crystal; space group; system; experiment; method; volume per atom [Å^3/atom]
Ni₂PdSn; P6₃/mmc; -; -; PET-OMat-S (machine-learned potential); 14.8
ordered BeSnP₀.₅As₁.₅; C2; (001)-plane biaxial strain: +3%; -; HSE06; 22.4
CrB-type nickel monoboride; -; -; volume = 8.02 Å³/atom (diffraction); rev-vdW-DF2; 8.0
ordered SrPtSi₁.₅Ge₁.₅; C2; -; -; PBEsol; 19.2
Na₂ScCl₅; P4/mmm; -; -; r²SCAN; 29.4
InAlPBi; P2221; -; -; mBEEF; 28.4
Y4Ru3Pd; P4/mmm; -; -; LDA; 18.7
rock-salt titanium monocarbide; Fm3̄m; under uniaxial strain of -1.5% in the [001] direction; unstrained TiC (Fm-3m): volume = 10.13 Å³/atom (diffraction); PBEsol; 9.8
Sc₂RuZn₂; I4/mmm; -; -; PET-OMat-S (machine-learned potential); 17.2
ScCo₃B₂; P6/mmm; -; volume = 10.27 Å³/atom (diffraction); r²SCAN; 10.0
InGa5P3Sb3; P3m1; at 1 GPa; -; PET-MAD-S 1.6+D3(BJ) (machine-learned potential); 24.5
CsRhS₂; R3̄m; -; -; AM05; 21.7
Pd8Ga; I4/mmm; -; -; GFN1-xTB (tight binding); 15.4
InGa₅As₆; P31m; -; -; r²SCAN; 23.6
ZrRuSe; F4̄3m; -; -; PBEsol; 18.3
Pd₅Sn; R32; -; -; rSCAN; 15.7
Ti₆O; P3̄1m; (112̄0)-plane biaxial strain: +2%; unstrained Ti6O (P-31m): volume = 15.43 Å³/atom (diffraction); r²SCAN; 15.6
Y₃ScAs₃S; Amm2; -; -; PET-OMAD-S (machine-learned potential); 22.0
ordered Ba₀.₅Sr₀.₅Mo₀.₅W₀.₅O₄; I4̄m2; -; -; r²SCAN; 18.0
AgAlSnS₄; I4̄; -; -; r²SCAN; 24.2
Sc3RhAl3Si2; P-62m; -; -; PBEsol; 16.7
ordered Cd₀.₅Hg₀.₅S; P4̄m2; -; -; optB88-vdW; 26.4
ordered In₀.₆Ga₀.₄As₀.₈Sb₀.₂; R3m; (0001)-plane biaxial strain: +2%; -; rVV10; 30.0
Li2InGaS4; I-4; -; -; HSE06; 21.4
C15 LuIr₂; -; -; volume = 17.25 Å³/atom (diffraction); SevenNet-l3i5 (machine-learned potential); 17.7
Ga₄PN₃; R3m; -; -; r²SCAN; 13.3
ordered Sc₀.₂₅Al₀.₇₅N; P3m1; (0001)-plane biaxial strain: -1%; -; PET-MAD-S 1.6 (machine-learned potential); 11.2
Cu₂HgSiSe₄; I4̄2m; (001)-plane biaxial strain: -1.5%; -; PET-OMAD-S (machine-learned potential); 21.8
Li₂IrGa; F4̄3m; -; Li2IrGa (Fm-3m): volume = 13.77 Å³/atom (diffraction); HISS; 13.0
CaAuAs; Amm2; -; -; r2SCAN+SOC; 22.6
HfTiVN₃; P3m1; (0001)-plane biaxial strain: +0.8%; -; r²SCAN; 10.0
Li₂CdGeBr₆; R3; -; -; PBEsol; 25.3